{"formula": "Sc3Ir2", "sg": "P-3m1", "xc": "r2SCAN+rVV10", "volume per atom [Å³/atom]": 19}
{"formula": "Cs2Zn3F8", "sg": "C2/m", "xc": "DFT-r2SCAN", "volume per atom [Å³/atom]": 18}
{"formula": "MgSO3", "sg": "R-3", "xc": "DFT-r2SCAN", "volume per atom [Å³/atom]": 12}
{"formula": "Ba4Cu2O7", "sg": "C2/m", "xc": "r2SCAN+U", "volume per atom [Å³/atom]": 18}
{"formula": "NaLiCrO4", "sg": "Cmcm", "xc": "r2SCAN+U", "volume per atom [Å³/atom]": 12}
{"formula": "Zr2AsO2", "sg": "I4/mmm", "xc": "DFT-r2SCAN", "volume per atom [Å³/atom]": 15}
{"formula": "BaZrN2", "sg": "P4/nmm", "xc": "DFT-r2SCAN", "volume per atom [Å³/atom]": 18}
{"formula": "BiTaO4", "sg": "I41/amd", "xc": "r2SCAN+rVV10", "volume per atom [Å³/atom]": 16, "experiment": "BiTaO4 (Pnna): volume 13.72 Å³/atom (diffraction)"}